Computed values

Tl2CdGeTe4 (space group I-42m), (100) surface by DFT (r2SCAN) => surface energy per unit area 0.18 J/m^2
NiAs-type CuSn (space group No. 194) by DFT (r2SCAN) => mass density 8.14 g cm⁻³, energy above the convex hull of competing phases 11 meV/atom, cohesive energy 3.57 eV atom⁻¹, density of states at the Fermi level 0.31 per eV per atom
Ag1 Au1 Se1 (space group No. 12) by DFT (r2SCAN) => atomic volume 23.0 Å3/atom
Ga1 Ge3 Ni4 (space group No. 26) by r2SCAN+rVV10 => plasma frequency along the a axis 6.07 eV, Drude plasma frequency for E ∥ b 2.88 eV, ħω_p,c 3.95 eV, highest Drude plasma frequency along any direction 6.07 eV
Mn3MoO6 (space group R-3) by r2SCAN+U => largest atomic magnetic moment 4.10 μB, spontaneous magnetization 0.50 T, lowest energy among non-FM spin configurations, referenced to FM -7 meV per magnetic atom
Ca1 O6 Te1 Ti1 (space group No. 149) by DFT (r2SCAN) => phononic thermal conductivity κph parallel to the crystallographic a axis at 300 K from the BTE at the r2SCAN level 8.46 W/m-K, lattice contribution to the thermal conductivity along b at 300 K (Boltzmann transport, r2SCAN meta-GGA) 8.46 W/m-K, c-axis lattice thermal conductivity at 300 K from the Boltzmann transport equation with r2SCAN 4.55 W/m-K, Λ50 at 300 K (phonon BTE, r2SCAN) 29.6 nm, Tr(κL)/3 of the isotopically pure material at 300 K (BTE, r2SCAN functional) 7.25 W/m-K, Γ_4ph/Γ_total of heat-carrying phonons at 300 K (r2SCAN, BTE) 3.8 %
ordered InSe0.75S0.25 (space group No. 186) by derived from AMSET without the carriers' screening of phonons (r2SCAN's bands fitted to HSE06's, with spin-orbit coupling), and from the phonons' Boltzmann equation (r2SCAN+rVV10) => maximum n-type thermoelectric figure of merit at 300 K using the computed κL 0.014
Ca2LaRuO6 (space group Pc) by DFT (r2SCAN) => atomic volume 13.2 Å3/atom
CaAuIn2 (space group Cmcm) by DFT (r2SCAN) => formation energy per atom -0.64 eV atom⁻¹
(11-23)-oriented Ga1 Ni2 surface (space group No. 194), NM calculation by DFT (r2SCAN) => surface energy per unit area 2.02 J/m^2
Al1 Bi1 O6 Te1 (space group No. 149) by r2SCAN+rVV10 => shear modulus of elasticity 78 GPa, tensile modulus 201 GPa
Cd1 Mg2 O3 (space group No. 164) by harmonic phonons in HSE06 (as a correction to r2SCAN's) => first moment of the normalized HSE06 phonon DOS 328.7 cm^-1, zero-point vibrational energy calculated with HSE06 61.1 meV/atom, lowest phonon frequency at cell-doubling wavevectors (HSE06, negative if imaginary) 68 cm^-1, upper limit of the HSE06 phonon spectrum 651 cm^-1
Cs1 Se3 Si1 Tl1 (space group No. 12) by r2SCAN+rVV10 => mass density 5.12 g cm⁻³, energy above the convex hull of competing phases -7 meV/atom, cohesive energy 3.55 eV atom⁻¹
V5C2 (space group C2/c) by phonons alone in r2SCAN, at 300 K => r2SCAN electron mean free path at 300 K 3.7 nm
CdI2-type titanium ditelluride by the RPA on the volume (on r2SCAN's orbitals) => RPA equilibrium volume 26.91 Å3/atom [experiment: volume 26.76 Å³/atom (diffraction)]
chalcopyrite CuBSe2 by r2SCAN's bands fitted to HSE06's (with spin-orbit coupling) => Eg used (HSE06+SOC) 2.33 eV
As1 Cd1 In3 Te4 (space group No. 1) by hybrid DFT (HSE06) => electron Fermi-surface complexity factor calculated with the HSE06 hybrid functional 0.9, smallest principal electron effective mass (HSE06) 0.11 m₀, largest principal electron effective mass (HSE06) 0.11 m₀, minimum vertical separation between the two lowest conduction bands near the CBM (HSE06) 2.06 eV, assured electron complexity factor (HSE06) 0.9, assured conduction-band density of states effective mass at the HSE06 level 0.10 m₀
orthorhombic lithium thiogallate, gap: G0W0, wavelength: 589, thickness: 500 by r2SCAN with independent particles and G0W0's gap, where absorption reaches 1 per μm => photon energy at α = 1 × 10⁴ cm⁻¹ 4.95 eV
AlSb (space group F-43m) by AMSET without the carriers' screening of phonons (r2SCAN's bands fitted to HSE06's, with spin-orbit coupling) => Seebeck coefficient calculated with AMSET at 600 K and a hole concentration of 10¹⁹ cm⁻³ 346 μV K⁻¹, 1/τ_POP (holes, pure crystal, 600 K) 21.4 per ps, fraction of hole scattering due to polar phonons in the pure crystal at 600 K 81 %, hole conductivity σp from AMSET (10¹⁹ holes/cm³, 600 K) 151 S/cm
CaSn4Te5 (space group I4/mmm), (110) surface by r2SCAN+rVV10 => ionization potential 4.38 eV
half-Heusler HfNiSn (space group F-43m) by strained cells' stresses (r2SCAN) => longitudinal modulus used as AMSET input 256 GPa
AgAlTe2 (space group I-42d) by hybrid DFT (HSE06) => calculated lowest direct bandgap 2.09 eV, calculated E_gap with SO coupling 1.89 eV, mass density 5.26 g cm⁻³, energy above the convex hull of competing phases -68 meV/atom [experiment: band gap 2.27 eV (chalcopyrite, direct), band gap 2.35 eV]
Ta4C3 (space group C2/m), (31-1) surface by DFT (r2SCAN) => surface energy per unit area 2.07 J/m^2
Al1 La3 O6 (space group No. 36) by r2SCAN+rVV10 => static dielectric constant κ 16.5